We ran r2SCAN on TaNbCN (space group P3m1) (+1.2% uniaxial strain along [0001]) and found that its volume is 11.3 Å³/atom.
We ran PBEsol on LiNbO3-type LiTaO3 (+2.4% biaxial strain in the (0001) plane) and found that its energy relative to the unstrained cell is 8.236 meV/atom and its mean in-plane stress, positive in tension is 5.040 GPa.
When ordered Sc0.6Ga0.2Al0.2N (space group I4mm) (-0.75% biaxial strain in the (001) plane) is calculated with PBEsol (remark: doubtful: the gap is so narrow that the bands may be inverted), the electron effective mass is 0.19 m_e.
When TiRuV4W2O20 (space group Pm) (+1.2% uniaxial strain along [001]) is calculated with PBE, the lattice constant a is 6.843 Å, the lattice constant b is 5.477 Å, the lattice constant c is 11.97 Å, the density is 3.855 g/cm³, the mean distance to the nearest neighbour is 1.754 Å and the shortest distance from O to its first shell of neighbours is 1.678 Å.
We ran WC on a free-standing 2D crystal of WS2 (remark: without LO-TO splitting) and found that its highest zone-center phonon is 436 cm-1.
When InGaPAs (space group Cm) is calculated with MACE-MPA-0 (machine-learned potential), the volume is 25.2 Å³/atom.
We ran PBEsol on B2 PdAl (space group Pm-3m) (at 10 GPa) (remark: without LO-TO splitting) and found that its highest zone-center phonon is 272 cm-1.
When Li4ZrS3O (space group Cmc2_1) (-0.8% uniaxial strain along [100]) is calculated with PBE, the hole mass (harmonic mean over directions) is 1.239 m_e, the energy relative to the unstrained cell is 0.231 meV/atom and the uniaxial stress, positive in tension is -0.403 GPa.
We ran PBEsol on TiWTaC3 (space group P3m1) (-1.5% biaxial strain in the (0001) plane) and found that its density of states within about 0.2 eV of the Fermi level is 0.345 states/eV per atom, its energy relative to the unstrained cell is 8.767 meV/atom and its mean in-plane stress, positive in tension is -9.159 GPa.
When ordered Mg0.5Zn0.5O (space group P3m1) (-1% biaxial strain in the (10-10) plane) is calculated with PBE0@PBE, the calculated band gap is 4.96 eV. Experimentally, Mg0.5Zn0.5O (alloy, P63mc) has a band gap of 4.5 eV (film).
We ran SevenNet-l3i5 (machine-learned potential) on Fe2PtPdNi8 (space group Pm) and found that its formation energy is -0.06 eV/atom.
We ran MACE-MPA-0 (machine-learned potential) on Ta2TiC2Si (space group I4mm) and found that its shear modulus (Hill average) is 79.92 GPa, its Young's modulus (Hill average) is 210.7 GPa, its elastic constant C11 is 355.1 GPa, its elastic constant C12 is 162.8 GPa, its elastic constant C13 is 105.2 GPa and its elastic constant C33 is 298.5 GPa.
When Ge6O (space group P-31m) is calculated with LDA (remark: doubtful: it includes the strain energy of another functional's geometry), the formation energy is 0.10 eV/atom.
We ran r2SCAN+D4 on α-MgCl2 and found that its bulk modulus is 22 GPa.
When GeSi4C5 (space group R3m) is calculated with PET-MAD-S 1.6 (machine-learned potential), the bulk modulus is 202 GPa.
We ran PBEsol on LaScO3 (space group P3m1) (remark: without LO-TO splitting) and found that its highest zone-center phonon is 576 cm-1.